{"compound": "GaAg2BO4", "space_group": "#82", "method": "mBJ", "remark": "doubtful", "hole effective mass (harmonic mean over directions) [m₀]": 4.325}
{"compound": "PtTe2", "space_group": "P-3m1", "system": "+1% uniaxial strain along [11-20]", "method": "DFT-PBEsol", "average DOS within approximately ±0.2 eV of the Fermi level [states/eV per atom]": 0.414, "Fermi velocity averaged over the Fermi surface [10⁵ m/s]": 5.795, "E_strained − E_unstrained [meV atom⁻¹]": 0.849, "applied uniaxial stress (σ > 0 for tension) [GPa]": 1.206}
{"compound": "rock-salt cesium fluoride", "experiment": "bulk modulus 25 GPa (295 K, average of room-temperature measurements in Landolt-Börnstein)", "method": "PET-OMAD-S (machine-learned potential)", "incompressibility [GPa]": 26}
{"compound": "TiNH", "space_group": "F-43m", "method": "DFT-PBEsol", "min. optical phonon freq. at Γ (imag. as negative) [1/cm]": -186.5}
{"compound": "Mn3VNb2", "space_group": "#123", "system": "+2% (110) biaxial strain", "method": "DFT (r2SCAN)", "min. optical phonon freq. at Γ (imag. as negative) [1/cm]": 98.99}
{"compound": "Cu4KS3", "space_group": "#123", "method": "DFT-PBEsol", "average DOS within approximately ±0.2 eV of the Fermi level [states/eV per atom]": 0.463, "G_H [GPa]": 21.49, "VRH-averaged elastic modulus E [GPa]": 56.91, "elastic stiffness c11 [GPa]": 98.92, "elastic stiffness c12 [GPa]": 25.14, "elastic stiffness c13 [GPa]": 42.50}
{"compound": "CaAl2As2", "space_group": "R-3m", "method": "hybrid DFT (HSE06)", "calculated lowest direct band-gap energy E_dir [eV]": 1.593}
{"compound": "AcKSe2", "space_group": "R-3m", "system": "-3% biaxial strain in the (0001) plane", "method": "r²SCAN+D3(BJ)", "E_strained − E_unstrained [meV atom⁻¹]": 14.62, "average in-plane stress (tensile positive) [GPa]": -2.361}
{"compound": "NaPCO", "space_group": "#148", "method": "HISS+SOC", "calculated E_g [eV]": 4.5}
{"compound": "Co2ZrLaSi2", "space_group": "#164", "system": "-3% (0001) biaxial strain", "method": "DFT (r2SCAN)", "min. optical phonon freq. at Γ (imag. as negative) [1/cm]": 84.48}
{"compound": "LiCa2O2Br", "space_group": "#166", "method": "DFT-PBEsol", "incompressibility [GPa]": 60}
{"compound": "antimony monohydride", "space_group": "#39", "method": "rev-vdW-DF2", "remark": "doubtful", "mean nearest-neighbor separation [Å]": 1.740, "a-axis length [Å]": 4.689, "lattice constant c [Å]": 8.100, "mean first-shell distance ⟨R⟩ for the Sb site [Å]": 1.740}
{"compound": "B6AsN5", "space_group": "P31m", "method": "DFT-PBEsol", "direction-averaged optical dielectric constant": 5.892, "mean phonon thermal conductivity κ_ph at a temperature of 300 K [W/(m·K)]": 118.4, "κ_L (⊥ c, 300 K) [W/(m·K)]": 118.2, "κ_L along the c axis at room temperature [W/(m·K)]": 118.7, "direction-averaged lattice contribution to the thermal conductivity at room temperature with every element isotopically pure [W/(m·K)]": 132.2, "n_avg (long-wavelength limit, mean over directions)": 2.427}
{"compound": "Ni4PdCr", "space_group": "#216", "system": "in the unit cell of WPdNi4", "method": "r²SCAN+rVV10", "average DOS within approximately ±0.2 eV of the Fermi level [states/eV per atom]": 1.718, "spin polarisation near the Fermi level [%]": 1.21, "maximum site-projected spin moment [Bohr magnetons]": 3.382}
{"compound": "InSc2Mg", "space_group": "#123", "method": "DFT (r2SCAN)", "remark": "without LO-TO splitting", "top zone-centre optical mode [1/cm]": 270}
{"compound": "In4HgSb4S", "space_group": "#160", "method": "DFT (r2SCAN)", "remark": "without LO-TO splitting", "top zone-centre optical mode [1/cm]": 299}